At the PBE level, KNa3Br4 (Pm-3m) shows a mixing energy relative to NaBr and KBr in the Fm-3m structure of 33.64 meV/atom.
According to HSE06@PBE, AlBN2 (P-4m2) (+1.5% shear strain between [001] and [100]) has a calculated band-gap energy of 3.95 eV.
According to r²SCAN, lithium (Li) (Fm-3m) (+3.6% biaxial strain in (110), no Poisson relaxation) has an electron-phonon resistivity at 300 K of 8.3 uOhm cm. When unstrained Li (bcc, Im-3m) is measured, the resistivity is 8.55 μΩ cm (273 K).
According to GW (G0W0@PBEsol), MgO (Fm-3m) (+2% biaxial strain in the (110) plane, other dimensions held) has a calculated band-gap energy of 6.69 eV. In experiments on unstrained MgO (Fm-3m), the band gap is 7.8 eV.